At the GGA-PBEsol level, wurtzite ZnO (space group P63mc) shows an atomic volume of 11.8 Å3/atom. When it is measured, the volume is 11.80 Å³/atom (diffraction). At the GGA-PBEsol level, YPt₂In (space group P6₃/mmc) shows an atomic volume of 19.7 Å3/atom. At the r²SCAN level, epsilon-ZrH2 (space group I4/mmm) shows an atomic volume of 9.2 Å3/atom. Measurements on ZrH2 (I4/mmm) find a volume of 9.13 Å³/atom (diffraction). According to r²SCAN, PmNbO₄ (space group C2/c) has an atomic volume of 13.2 Å3/atom. At the r²SCAN level, alpha-lithamide shows an atomic volume of 7.8 Å3/atom. As measured, LiNH2 (I-4) has a volume of 8.13 Å³/atom (diffraction). According to r²SCAN+rVV10, Be₃PoBr₄ (space group P1) has an atomic volume of 24.8 Å3/atom. At the r²SCAN level, MgH3SCl3 (space group Pm) shows an atomic volume of 16.2 Å3/atom. According to r²SCAN+U+rVV10, InCrO₃ (space group R3c) has an atomic volume of 10.9 Å3/atom. According to GGA-PBEsol, SrPtSb (space group P-6m2) has an atomic volume of 26.2 Å3/atom. According to r²SCAN+rVV10, Ti₂GaH (space group I4/mcm) has an atomic volume of 12.6 Å3/atom. At the r²SCAN+rVV10 level, Hf2In3C (space group P-3m1) shows an atomic volume of 19.5 Å3/atom. At the r²SCAN level, SrCaCu₄Si₄ (space group P4/mmm) shows an atomic volume of 16.7 Å3/atom. According to r²SCAN, Hf2Zr3S3 (space group P-6m2) has an atomic volume of 19.4 Å3/atom. According to r²SCAN, Li₂TiTeO₆ (space group R3) has an atomic volume of 9.8 Å3/atom. At the r²SCAN level, stibiocolumbite (NbSbO₄) shows an atomic volume of 13.6 Å3/atom. In the lab, NbSbO4 (Pna21) shows a volume of 13.47 Å³/atom (diffraction). According to r²SCAN, CaPdPb (space group P-62m) has an atomic volume of 23.3 Å3/atom. Experiment gives CaPdPb (P-62m) a volume of 23.00 Å³/atom (diffraction).